We ran DFT-PBEsol on In2Ga2NAs3 (R3m) (remark: without LO-TO splitting) and found that its highest zone-center phonon is 503 cm-1. We ran DFT (LDA) on Ba2IrO4 (I4/mmm) and found that its density of states within about 0.2 eV of the Fermi level is 0.538 states/eV per atom. When Mo2Si3C5 (R3m) (-1% strain applied along the [0001] axis) is calculated with DFT-r2SCAN, the lattice constant a is 3.106 Å, the lattice constant c is 40.52 Å, the density is 4.947 g/cm³, the mean distance to the nearest neighbour is 1.914 Å, the shortest distance from Si to its first shell of neighbours is 1.874 Å and the longest distance from Si to its first shell of neighbours is 1.934 Å. When Al2PSb (P3m1) ((0001)-plane biaxial strain: +2%) is calculated with DFT-r2SCAN, the energy relative to the unstrained cell is 9.181 meV/atom and the mean in-plane stress, positive in tension is 2.881 GPa. When Sc3As2S (Immm) (pressurized to 15 GPa) is calculated with MS-B86bl, the volume is 17 Å³/atom. We ran MACE-MPA-0 (machine-learned potential) on BaCaBi2O4I2 (Amm2) and found that its formation energy is -2.0 eV/atom. We ran DFT-HSE06 on TaWNb8 (P-1) and found that its theoretical band gap is 0.0 eV. We ran MACE-MPA-0 (machine-learned potential) on AgMgRhH6 (F-43m) (remark: without LO-TO splitting) and found that its highest zone-center phonon is 1832 cm-1. When Be2Cd3S3Se2 (R3m) is calculated with DFT-PBEsol, the elastic constant C13 is 46.34 GPa, the elastic constant C33 is 146.1 GPa, the elastic constant C44 is 16.13 GPa, the Poisson's ratio (Hill average) is 0.358, the longitudinal speed of sound in a polycrystal is 4.323 km/s and the transverse speed of sound in a polycrystal is 2.034 km/s. When HgCd4STe4 (R3m) (under biaxial strain of +1.6% in the (0001) plane, other dimensions fixed) is calculated with DFT-PBEsol, the energy relative to the unstrained cell is 4.953 meV/atom and the mean in-plane stress, positive in tension is 1.488 GPa. When GeS2 (Fdd2) is calculated with DFT-r2SCAN, the volume is 28 Å³/atom. In the lab, it shows a volume of 24.82 Å³/atom (diffraction). We ran PET-OMAD-S (machine-learned potential) on In2B2NSb3 (P3m1) and found that its volume is 21 Å³/atom. When ZrTaVSi6 (P2) is calculated with DFT-HSE06 (remark: doubtful: it includes the strain energy of another functional's geometry), the formation energy is -0.5 eV/atom. We ran DFT-PBEsol on Na4Hg4Te3Se (Cm) and found that its hole mass (harmonic mean over directions) is 0.428 m_e, its highest zone-centre vibration of the computed cell is 214.6 cm⁻¹ and its energy of mixing from NaHgSe and NaHgTe in the C2/m structure is 1.253 meV/atom. We ran DFT-r2SCAN on NbPt2 (I4/mmm) and found that its volume is 16 Å³/atom. When NbPt2 (Immm) is measured, the volume is 15.60 Å³/atom (diffraction). We ran DFT-PBEsol on HfTi2Zn3 (P-3m1) (remark: without LO-TO splitting) and found that its highest zone-center phonon is 261 cm-1. When Mg5S2Te3 (I-4m2) (shear strain of +5.4% between the [110] and [001] directions) is calculated with HSE12, the theoretical smallest direct gap is 3.331 eV. We ran vdW-DF3-opt1 on AgBS2 (C2/c) and found that its volume is 19 Å³/atom. When Cd6S5Se (Pmm2) is calculated with TASK, the electron effective mass is 0.20 m_e. When thortveitite (Sc2Si2O7) (C2/m) (+1% uniaxial strain along [001]) is calculated with DFT-r2SCAN, the lattice constant a is 6.499 Å, the lattice constant b is 8.465 Å, the lattice constant c is 4.735 Å, the density is 3.375 g/cm³, the mean distance to the nearest neighbour is 1.709 Å and the shortest distance from Si to its first shell of neighbours is 1.611 Å. In experiments on Sc2Si2O7 (C2/m), a = 6.505, b = 8.501, c = 4.68 Å (295 K, powder X-ray diffraction, on the paper's own axes). In experiments on unstrained Sc2Si2O7 (thortveitite, C2/m), the density is 3.3 g/cm³. When In3Al2P4Sb (Imm2) (-0.8% strain applied along the [100] axis) is calculated with DFT (LDA), the theoretical smallest direct gap is 0.532 eV. When Ca3W2O9 (R-3m) is calculated with PET-MAD-S 1.6+D3(BJ) (machine-learned potential), the shear modulus (Hill average) is 57.39 GPa, the Young's modulus (Hill average) is 150.9 GPa, the elastic constant C11 is 262.2 GPa, the elastic constant C12 is 91.22 GPa, the elastic constant C13 is 77.04 GPa and the elastic constant C33 is 217.0 GPa. We ran r2SCAN+SOC on V2MoAu (P4/mmm) (in the unit cell of Ti2MoAu) and found that its density of states within about 0.2 eV of the Fermi level is 1.163 states/eV per atom and its mean Fermi velocity is 2.395 10⁵ m/s. When BeHg3Te4 (P-43m) is calculated with DFT-r2SCAN (remark: without LO-TO splitting), the highest zone-center phonon is 385 cm-1.